DFT results

Q: What does MS1 give for Mg₂AuGaSe₄ [I-42m, No. 121]?
A: The volume is 25 Å³/atom.

Task: estimate the PET-MAD-S 1.6 (machine-learned potential) result for CuAg3Si2Se6 [P1].
Answer: volume 24 Å³/atom

Q: What does GAM give for thallium hafnium bromide [C2/m, No. 12]?
A: The volume is 36 Å³/atom.

Task: estimate the mBEEF result for Cd3PbSe4 [R3m].
Answer: volume 32 Å³/atom

Measurements on TaRh3 (Pm-3m) find a volume of 14.38 Å³/atom (diffraction).
Q: What does BLYP give for L12 TaRh₃?
A: The volume is 15 Å³/atom.

As measured, unstrained TaS2 (Fmm2) has a volume of 35.06 Å³/atom (diffraction).
Q: What does r²SCAN+rVV10 give for tantalum disulfide [R-3m, No. 166] (-2.4% isotropic strain within the (0001) plane)?
A: The volume is 19 Å³/atom.

Q: What does HSE06 give for Ga4SiGe3P4 [Cm]?
A: The volume is 21 Å³/atom.

Task: estimate the r²SCAN result for Mg₂AlIn₃Se₈ [R-3m, No. 166].
Answer: volume 25 Å³/atom

Task: estimate the r²SCAN+rVV10 result for NiAu₂In [P4/mmm, No. 123].
Answer: volume 16 Å³/atom

Task: estimate the BLYP result for Hf₂WC₃ [P-3m1, No. 164].
Answer: volume 12 Å³/atom

Task: estimate the OFR2 result for ScGaAlN3 [P3m1] (-0.5% uniaxial strain along [1-100]).
Answer: volume 10 Å³/atom

Task: estimate the PBEsol result for MgGa2SiN4 [Pmm2].
Answer: volume 11 Å³/atom

Task: estimate the N12 result for In₄NP₂As [Cm, No. 8].
Answer: volume 23 Å³/atom

Q: What does r²SCAN give for Au₂InAlS₂Se₂ [C2, No. 5]?
A: The volume is 25 Å³/atom.

Task: estimate the r²SCAN result for Ba2Cu [P-3m1].
Answer: volume 49 Å³/atom

As measured, unstrained GeO2 (P42/mnm) has a volume of 9.20 Å³/atom (diffraction).
Q: What does r²SCAN give for beta-cristobalite-type germanium dioxide [I-42d, No. 122] (+2% isotropic strain within the (001) plane)?
A: The volume is 16 Å³/atom.